Calculated properties

CrSi (P213) by LDA -> DOS near E_F (about ±0.4 eV) 0.979 states/eV per atom
indium gallium aluminum nitride In3Ga2AlN6 (Cm), substitutional Si impurity at the Ga site (site 1 of 2), 1-in-6 replacement by BLYP+D3 -> calculated largest spacing between adjacent energy levels near the Fermi level 0.895 eV, calculated occupied-unoccupied gap 0.000 eV
sodium magnesium fluoride NaMgF3 (Pnma), (001) surface plane, 5.3 Å slab by HSE06@PBE -> calculated VBM–CBM gap 7.85 eV
barium hafnium zirconium sulfide Ba4HfZr3S12 (P-1) by rev-vdW-DF2 (remark: doubtful: it includes the strain energy of another functional's geometry) -> enthalpy of mixing ΔH_mix from the Pnma end members BaZrS3 and BaHfS3 -0.089 meV/atom
antifluorite K2PtCl6 by PBEsol -> static k value 8.4
tetragonal WSi2 (I4/mmm), (101) surface plane, 14.9 Å slab by PBEsol (remark: doubtful: it includes the strain energy of another functional's geometry) -> surface energy σ 2.44 J m-2
ordered Hg0.8Zn0.2Te (Imm2) by LDA -> bulk modulus B_0 49 GPa
β-Si3N4, (0001) surface plane, 5.9 Å slab by HSE06@PBE -> calculated VBM–CBM gap 3.57 eV; vs experiment: bulk Si3N4 (amorphous): band gap 5.0 eV (298 K)
scandium vanadium silicide ScVSi2 (Pmn2_1), (100) surface plane, 3.6 Å slab by rSCAN (remark: doubtful: the gap is so narrow that the bands may be crossed or inverted) -> calculated lowest direct band-gap energy E_dir 0.046 eV
ordered Ga0.5Al0.5Te (P3m1) by PBE+D3(BJ) -> elastic stiffness coefficient c13 9.79 GPa, elastic stiffness coefficient c33 33.62 GPa, elastic stiffness coefficient c44 10.20 GPa, Hill-averaged Poisson ratio 0.236
Cd5MgS5Se (P31m), (10-10) surface plane, 6.2 Å slab by r²SCAN+D3(BJ)-ATM -> ionization potential (IP) 6.31 eV
L11 NiCu, (11-20) surface plane, 8.6 Å slab by EAM (force field) -> surface energy σ 2.78 J m-2
iridium palladium silicide IrPdSi2 (Pmn2_1), (100) surface plane, 8.7 Å slab by RPBE -> DOS near E_F (about ±0.2 eV) 0.415 states/eV per atom
tin niobium sulfide SnNb2S6 (C2/m), two-dimensional crystal, 1-layer by PBE+D3(BJ) -> avg. NN distance r_NN 2.506 Å, thickness t measured between outermost atomic centres 3.866 Å, cell parameter a 3.203 Å, b 20.09 Å
ordered Hf0.5Zr0.5O2 (Pc), (010) surface plane, 15.9 Å slab by PBEsol -> electron affinity χ 3.49 eV
ZrCoBi (F-43m) by HSE06 -> calculated lowest direct band-gap energy E_dir 2.428 eV
hafnium titanium zirconium oxide HfTiZr2O8 (Fmm2), substitutional P impurity at the O site (4-fold site), 1-in-16 replacement by r²SCAN -> M_tot per cell 1 Bohr magnetons, maximum site-projected spin moment 0.357 Bohr magnetons
InGaZnO4 (R3m), (11-20) surface, 8.4 Å film by PBE -> calculated lowest direct band-gap energy E_dir 1.441 eV; vs experiment: bulk InGaZnO4 (R-3m): band gap 3.27 eV (powder, optical gap)
rock-salt SnSe (Fm-3m) by PET-MAD-S 1.6 (machine-learned potential) -> bulk modulus B_0 50 GPa; vs experiment: SnSe (GeS-type orthorhombic (Phase I), Pnma): bulk modulus 39.8 GPa (powder, 300 K, EOS fit to synchrotron XRD P-V data)
ordered K0.5Na0.5I (R-3m), neutral K vacancy, periodic cell with 28 atoms by mBJ -> M_tot per cell 1 Bohr magnetons, maximum site-projected spin moment 0.110 Bohr magnetons
ordered CdS0.5Te0.5 (P3m1), (11-20) surface plane, 4.3 Å slab by PBEsol (remark: doubtful: it includes the strain energy of another functional's geometry) -> surface energy σ 0.22 J m-2
BiPO4 (Cmcm), (001) surface plane, 10.8 Å slab by r²SCAN -> ionization potential (IP) 7.53 eV
CuPt-ordered Ga2AsSb (R3m) by LDA (remark: doubtful) -> DOS near E_F (about ±0.2 eV) 0.030 states/eV per atom
B3 ZrC, neutral Zr self-interstitial, periodic cell with 32 atoms by PBE (remark: doubtful: the moment doesn't fit the electron count, so bands are partly filled on this k-mesh) -> M_tot per cell 3.551 Bohr magnetons, maximum site-projected spin moment 0.221 Bohr magnetons